DFT results

tetragonal AsLiMn in P4/nmm | PBEsol | largest spin moment on one atom 2.931 μB; vs expt.: ordered moment = 3.72 μB (for Mn, at 1.6 K, by neutron diffraction, on a powder)
orthorhombic InPS₃ in Immm | rev-vdW-DF2 (remark: doubtful) | electron effective mass 0.85 electron masses
PbTiO4 in Cmmm | PBEsol | hole mass (harmonic mean over directions) 1.746 m_e
tetragonal AgAl₄Cu₁₁ in P4̄m2, pressurized to 9 GPa | PBE | density of states within about 0.4 eV of the Fermi level 0.290 states/eV per atom
Bi₂SeTe₂, two-dimensional crystal | optB88-vdW | theoretical smallest direct gap 1.218 eV
orthorhombic NbP₂Ta in Imm2, under biaxial strain of +1% in the (001) plane | r2SCAN | volume 16.0 Å³ per atom
tetragonal BaMg₂Pb₂ in P4/nmm, under biaxial strain of +0.75% in the (001) plane | TPSS (remark: doubtful) | density of states within about 0.2 eV of the Fermi level 0.254 states/eV per atom
Gd5NiBi3 in P63/mcm | PBE+U | formation energy -0.69 eV per atom
monoclinic C₄Nb₃Ta in C2/m | LAK | theoretical band gap 0.00 eV
monoclinic HfPtSe₄ in C2/m | r2SCAN+rVV10 | theoretical smallest direct gap 0.645 eV
tetragonal HfPbS₂Sb₂ in P4mm | r2SCAN | formation energy -0.61 eV per atom
β-FeB in Pnma | vdW-DF-cx | magnetic moment 0.57 μB per atom; vs expt.: net moment = 0.55 μB/atom (from magnetic isotherms, on a polycrystal)